Computed values

## marcasite-type osmium diphosphide (Pnnm)
RPBE results
mean atomic volume: 15.1 Å³/atom
measured: volume 14.64 Å³/atom (diffraction)

## Li4GeS4 (Pnma)
B3LYP results
mean atomic volume: 19.3 Å³/atom
measured: volume 18.59 Å³/atom (diffraction)

## β-uranium trioxide
LDA results
remark: it relaxed far from the starting structure
mean atomic volume: 13.7 Å³/atom
measured: UO3 (Pm-3m): volume 18.06 Å³/atom (diffraction)

## body-centered cubic rubidium
B3LYP results
mean atomic volume: 94.9 Å³/atom
measured: volume 88.37 Å³/atom (77 K, diffraction)

## AsISe (P21/c)
vdW-DF-cx results
mean atomic volume: 28.0 Å³/atom
measured: volume 30.09 Å³/atom (diffraction)

## Cs2CdGe3Se8 (P212121)
r²SCAN0 results
mean atomic volume: 32.9 Å³/atom
measured: volume 31.10 Å³/atom (293 K, diffraction)

## gallium trichloride (C2/m)
PBE+D3 results
mean atomic volume: 29.6 Å³/atom
measured: volume 29.31 Å³/atom (diffraction)

## neodymium(III) telluride (Pnma)
PBE0 results
mean atomic volume: 32.7 Å³/atom
measured: volume 31.72 Å³/atom (153 K, diffraction)

## L21 MnRh2Sn
HSE06+D3 results
mean atomic volume: 14.7 Å³/atom
measured: volume 15.20 Å³/atom (diffraction)

## sanmartinite (zinc tungstate)
r²SCAN, at 300 K with vibrations results
mean atomic volume: 11.1 Å³/atom
measured: volume 11.03 Å³/atom (diffraction)

## Ba3ThSe7 (Imm2)
r²SCANh results
mean atomic volume: 32.1 Å³/atom

## zinc-blende indium antimonide
PET-MAD (a learned potential that was trained on r²SCAN), at its own relaxed structure and not DFT's results
mean atomic volume: 35.0 Å³/atom
measured: volume 33.85 Å³/atom (diffraction)

## AuLaSb2 (P4/nmm)
B3LYP results
mean atomic volume: 27.8 Å³/atom
measured: volume 25.66 Å³/atom (diffraction)

## BiCu3S3 (P212121)
vdW-DF2 results
remark: it relaxed far from the starting structure
mean atomic volume: 23.0 Å³/atom
measured: volume 19.26 Å³/atom (diffraction)

## AlB2-type tantalum diboride (P6/mmm)
LAK results
mean atomic volume: 9.3 Å³/atom
measured: volume 8.81 Å³/atom (diffraction)

## grossite (calcium dialuminate)
HSE06 results
mean atomic volume: 12.4 Å³/atom
measured: volume 12.40 Å³/atom (diffraction)